Simulation summary

HSE06 predicts that a freestanding sheet of GeBi2S2Te2 (R3m, #160) (1 layer) (remark: doubtful: the step to a band edge, which was taken from another method's bands, may not hold here) has a calculated band-gap energy of 0.3 eV.
Measurements on CdS (P63mc) find an ionisation energy of 7.21 eV. HSE06 gives the (001) surface of rock-salt CdS (Fm-3m) (10.8 Å film) an ionization potential (IP) of 5.7 eV.
LDA gives W substituting for vanadium in SbVSe4 (P-6m2, #187) (1 in 4) a N(E) within ~0.4 eV of EF of 0.610 states/eV per atom, a spin polarization near the Fermi level of -1.64 %, a total spin magnetic moment of the cell of 0.342 μB and a largest local spin magnetic moment μ_spin of 0.105 μB.
revPBE+D3 predicts that a (11-20) slab of potassium magnesium arsenide KMgAs (P6_3mc, #186) (8.9 Å film) has an EA of 1.3 eV.
PBE predicts that the iron cobalt nickel boride Fe2CoNiB4 (Pm, #6) has a N(E) within ~0.4 eV of EF of 0.569 states/eV per atom, a spin polarization near the Fermi level of -37.70 % and a largest local spin magnetic moment μ_spin of 0.854 μB.
PW91 gives AlGaAsP (I2_12_12_1, #24) a mean atomic volume of 22 Å³/atom.
PET-OMAD-S (machine-learned potential) gives intermetallic Sr3Li (Fm-3m, #225) a ΔH_mix from the Im-3m end members Sr and Li of 85.40 meV atom⁻¹.
rev-vdW-DF2 gives a freestanding sheet of platinum zinc oxide PtZnO2 (P4/nmm, #129) (1 layer) (remark: doubtful) a mh* (harmonic average over directions) of 1.292 mₑ.
WC predicts that hcp Rh (P6_3/mmc, #194) has a N(E) within ~0.2 eV of EF of 1.605 states/eV per atom and a Fermi-surface average of vF of 4.133 10⁵ m/s.
r2SCAN predicts that a (11-20) slab of scandium indium oxide ScInO3 (R3c, #161) (8.1 Å film) has a γ_surf of 1.5 J m-2.
PBE predicts that B20 NiSi(001) (P2_13, #198) (6.7 Å film) (remark: doubtful: it includes the strain energy of another functional's geometry) has a γ_surf of 0.8 J m-2.
PBEsol gives rock-salt NiH a Fermi-surface average of vF of 4.319 10⁵ m/s.
LDA gives a neutral Nb vacancy in zirconium niobium oxide ZrNbO4 (P-4m2, #115) (24-atom cell) a N(E) within ~0.4 eV of EF of 0.248 states/eV per atom.
PBE gives the (10-11) surface of CaZn2Sb2 (P-3m1) (10.4 Å film) an EA of 3.6 eV.
optB88-vdW predicts that a sheet of ZrNI (R-3m) (2 layers) has an EA of 4.7 eV.
PBE gives a freestanding sheet of Ge2PBr a calculated largest spacing between adjacent energy levels near the Fermi level of 1.161 eV and a calculated highest occupied to lowest unoccupied eigenvalue gap of 1.161 eV.
When CdSe (F-43m) is measured, the band gap is 1.67 eV (zincblende). PBE+D4 predicts that cubic CdSe (F-43m, #216) has a calculated direct gap Eg,dir of 0.619 eV.
PET-OMAD-S (machine-learned potential) gives HgGeSe2(100) (Pmn2_1, #31) (3.9 Å film) a γ_surf of 0.2 J m-2.
PBE gives a (010) slab of indium gallium phosphide InGa2P3 (Imm2, #44) (5.9 Å film) a calculated band-gap energy of 0.2 eV.
MACE-MPA-0 (machine-learned potential) gives intermetallic Y2In(11-20) (P6_3/mmc, #194) (10.6 Å film) a γ_surf of 1.0 J m-2.
PBE+D3(BJ) gives a freestanding sheet of In2TeSe (R3m, #160) (2 layers) a conduction-band effective mass of 0.14 mₑ.
PBEsol predicts that a (010) slab of vanadium tantalum oxide VTaO4 (Cmmm, #65) (10.0 Å film) has a mean nearest-neighbour (NN) spacing of 1.937 Å, an extent of the slab's atomic coordinates along the surface normal of 9.222 Å and a smallest interatomic separation of 1.854 Å.
In experiments on Sn4Au (Aea2), the formation enthalpy is -39.5 kJ/mol (solution calorimetry). PBE predicts that η-Sn4Au (Ccce, #68) has an E_form of -0.1 eV/atom.
r2SCAN predicts that In2SbAs (P-4m2, #115) has a mean atomic volume of 32 Å³/atom.
PBEsol predicts that the (110) surface of Ge2N2O (Cmc21) (4.9 Å film) has a γ_surf of 1.4 J m-2.
As measured, ZrSi (Pnma) has a = 6.968, b = 3.778, c = 5.291 Å (diffraction, on the paper's own axes) and a density of 5.65 g/cm³ (FeB type, x-ray). PBEsol predicts that α-ZrSi has a cell parameter a of 6.942 Å, a unit cell dimension b of 3.774 Å, a unit cell dimension c of 5.276 Å, a ρ of 5.734 g/cm3, a mean nearest-neighbour (NN) spacing of 2.588 Å and a smallest interatomic separation of 2.460 Å.
PBEsol gives Ga5Al3Te2Se2S4 (P1, #1) a conduction-band effective mass of 0.64 mₑ.
PBEsol predicts that a neutral B vacancy in body-centered tetragonal Li3BN2 (24-atom cell) has an average outward relaxation of the first-neighbor shell around the defect of -0.653 Å and a largest host-atom relaxation distance of 0.856 Å.
PET-OMat-S (machine-learned potential) predicts that Ge3Si5 (Amm2, #38) has an E_form of 0.0 eV/atom.
PBE gives a (100) slab of calcium silver nickel phosphide CaAgNiP2 (I-4m2, #119) (8.1 Å film) a N(E) within ~0.2 eV of EF of 0.270 states/eV per atom.
rVV10 predicts that Cr substituting for Sn in TiSnSe4 (P3m1) (1 in 4) (remark: doubtful: the moment doesn't fit the electron count, so bands are partly filled on this k-mesh) has a calculated highest occupied to lowest unoccupied eigenvalue gap of 0.000 eV.
PBEsol predicts that neutral H in an interstitial position in AlB2-type HfB2 (24-atom cell, Hf-rich) has an E_form of 1.6 eV.